DFT results

compound & symmetry & case & theory & remark & result & experiment \\
\hline
Co1 Ga4 La1 Rh2 & R-3m & Ga$_\text{La}^{0}$ defect, supercell size: 32 atoms & r2SCAN+SOC & - & density of states within about 0.4 eV of the Fermi level 0.510 states/eV per atom & - \\
delta-Al$_3$Ni$_2$ & - & Cr$_\text{Al}$ defect (6-fold site), sublattice concentration 1/18 & DFT (r2SCAN) & - & substitution energy 2.12 eV & - \\
ordered W$_{1.5}$Mo$_{1.5}$Al & Pmm2 & Mn$_\text{W}$ defect (site 1 of 2), sublattice concentration 1/12 & hybrid DFT (HSE06) & - & substitution energy 2.50 eV & - \\
Al4 In1 N8 Sc3 & Pm & O$_\text{N}$ defect (site 3 of 8), O doping level: 12.5% & hybrid DFT (HSE06) & - & calculated widest gap near the Fermi level 1.856 eV; calculated gap between filled and empty levels 0.000 eV & - \\
Cl1 O4 Sb3 & P2/c & V$_\text{Cl}^{0}$ defect, supercell size: 32 atoms & RS-DDH & doubtful: the result may have an error that comes from the set-up or the analysis & largest spin moment on one atom 0.051 μB & - \\
Sc3O & P6322 & - & DFT (PBEsol) & - & volume 17.3 Å³/atom & - \\
Ag2 In2 S3 Te1 & C2 & As$_\text{Te}$ defect, As doping level: 12.5% & DFT (PBEsol) & doubtful: the moment doesn't fit the electron count, so bands are partly filled on this k-mesh & net spin moment of the cell 0.750 μB; largest spin moment on one atom 0.187 μB & - \\
Ag1 Ca2 Ge3 Zn4 & P-4m2 & V$_\text{Ge}^{0}$ defect (5-fold site), pure-element reservoirs, 30-atom supercell & hybrid DFT (HSE06) & doubtful: it includes the strain energy of another functional's geometry & formation energy 1.28 eV & - \\
Nb2W2SeTe7 & P3m1 & - & hybrid DFT (HSE06) & - & density of states within about 0.4 eV of the Fermi level 0.382 states/eV per atom & - \\
RbBeF3 & P212121 & (001) surface, 12.5 Å film & HSEsol & - & calculated smallest direct gap 8.399 eV & - \\
Ga4 Mn5 V1(1 0 1) & P4/mmm & 11.1 Å slab & WC & doubtful & work function 3.64 eV & - \\
Ag4 In4 Se1 Te7 & P1 & - & DFT (r2SCAN) & - & energy of mixing from AgInTe2 and AgInSe2 in the P21 structure 2.710 meV/atom & - \\
CZGSe (Cu$_2$ZnGeSe$_4$) & Fmm2 & - & DFT (r2SCAN) & - & lattice constant a 7.890 Å; lattice constant b 7.899 Å; lattice constant c 11.19 Å; density 5.535 g/cm³; mean distance to the nearest neighbour 2.406 Å; mean distance from Ge to its 4 nearest neighbours 2.412 Å & Cu2ZnGeSe4 (tetragonal): density = 5.54 g/cm³ (calculated from lattice parameters) \\
PtPd8As2 & C2/m & - & DFT (PBEsol) & - & density of states within about 0.4 eV of the Fermi level 0.692 states/eV per atom; shear modulus (Hill average) 35.93 GPa; Young's modulus (Hill average) 101.2 GPa; Poisson's ratio (Hill average) 0.408; longitudinal speed of sound in a polycrystal 4.357 km/s; transverse speed of sound in a polycrystal 1.720 km/s & - \\
Ru1 Si1 Y1 & P4/nmm & - & vdW-DF-cx & - & density of states within about 0.4 eV of the Fermi level 0.647 states/eV per atom & - \\
Ag1 Al2 Mg1 Sr1 & Imm2 & - & BEEF-vdW & - & density of states within about 0.2 eV of the Fermi level 0.503 states/eV per atom & - \\
Bi1 K1 P2 S6 & P2$_1$ & - & r2SCAN+rVV10 & - & calculated widest gap near the Fermi level 2.585 eV; calculated gap between filled and empty levels 2.585 eV & band gap = 2.3 eV (powder, 295 K, UV-vis diffuse reflectance) \\
Cu2ReCo3Si3 & Amm2 & - & SCAN+rVV10 & - & density of states within about 0.4 eV of the Fermi level 0.541 states/eV per atom & - \\
Al1 Mo4 Nb2 Ti1(10-10) & R-3m & 3.9 Å slab & DFT (r2SCAN) & - & work function 3.87 eV & - \\
Zr6NO & R-3 & neutral Zr vacancy, 32-atom cell & hybrid DFT (HSE06) & - & density of states within about 0.4 eV of the Fermi level 0.522 states/eV per atom & - \\
Al2 Ga3 In1 Se3 Te3 & Cm & - & r2SCAN+D3(BJ) & - & mean distance from Ga to its 4 nearest neighbours 2.560 Å; mean distance from Al to its 4 nearest neighbours 2.509 Å & - \\
KRb3Cd2Cl4Br4 & Amm2 & - & hybrid DFT (HSE06) & - & density 3.451 g/cm³; mean distance to the nearest neighbour 2.895 Å; lattice constant a 7.475 Å; lattice constant b 7.474 Å; lattice constant c 16.91 Å; mean distance from Rb to its 9 nearest neighbours 3.614 Å & - \\
Ba1 Pd2 Sb2 & - & (100) surface slab, thickness of about 7 Å, with substitution of the outermost Pd by Cu & vdW-DF3-opt1 & doubtful & density of states within about 0.2 eV of the Fermi level 0.500 states/eV per atom & - \\
As2 Ga1 Pd7 Te2 & I4/mmm & I$_\text{Te}$ defect, sublattice concentration 1/4 & hybrid DFT (HSE06) & - & density of states within about 0.4 eV of the Fermi level 0.273 states/eV per atom & - \\